Ge2TiF8 [C2/m] by HSE06+BSE → E<sub>b</sub> (lowest direct exciton) 1.109 eV, optical gap (lowest bright exciton) 2.727 eV, n(589 nm) with excitonic effects 1.970
SnGe [R-3m], -1% biaxial strain in the (0001) plane by GFN1-xTB (tight binding) → strain energy 1.106 meV/atom, average of the two in-plane principal stresses (tension taken as positive) -0.773 GPa
germanium selenide (GeSe) [No. 59] by HISS → calculated VBM–CBM gap 0.71 eV; vs lab value: GeSe (Pnma): band gap = 1.2 eV (optical)
Ca4Au2SbP [P2/m], on the lattice of Ca4Au2AsP by r2SCAN meta-GGA (remark: without LO-TO splitting) → top zone-centre optical mode 269 1/cm
CuHg<sub>2</sub>InS<sub>4</sub> [No. 8], keeping the CuHg<sub>2</sub>InSe<sub>4</sub> lattice by MACE-MPA-0 (machine-learned potential) (remark: doubtful: this method may have relaxed the cell to another structure than the given one; without LO-TO splitting) → top zone-centre optical mode 268 1/cm
MnNi<sub>3</sub>S<sub>4</sub> [No. 215], -1.5% (110) biaxial strain by r2SCAN meta-GGA (remark: without LO-TO splitting) → top zone-centre optical mode 441 1/cm
As<sub>2</sub>Nb<sub>5</sub>P<sub>4</sub>Ta [No. 44], -1% (001) biaxial strain by vdW-DF3-opt2 → calculated VBM–CBM gap 0.00 eV
AgAuC<sub>2</sub>Ir<sub>2</sub>Lu<sub>4</sub> [No. 139] by r2SCAN meta-GGA → a-axis length 6.857 Å, c lattice constant 7.673 Å, calculated density 13.01 g cm⁻³, mean nearest-neighbour distance 2.355 Å, minimum distance from Ag to its nearest neighbors 3.091 Å, longest Ag–X distance (X = first-shell neighbor) 3.428 Å
MoPt [P4/nmm] by DFT-LDA → cell volume per atom 14.8 Å³/atom
Cu2CdSnTe4 [I-42m], +1.6% uniaxial strain along [001], other dimensions held by HSE06 hybrid DFT → calculated E<sub>g</sub> (direct) 0.688 eV, strain energy 1.512 meV/atom, σ (uniaxial, tension positive) 0.985 GPa
Cu<sub>3</sub>Mg<sub>5</sub> [No. 65] by rev-vdW-DF2 → density of states within about 0.2 eV of the Fermi energy 0.298 states/eV per atom
Mg2SiSn [I4/mmm] by r2SCAN meta-GGA → calculated density 3.976 g cm⁻³, mean nearest-neighbour distance 3.033 Å, a-axis length 4.450 Å, c lattice constant 8.242 Å, mean Si-site bond distance (CN = 12) 3.071 Å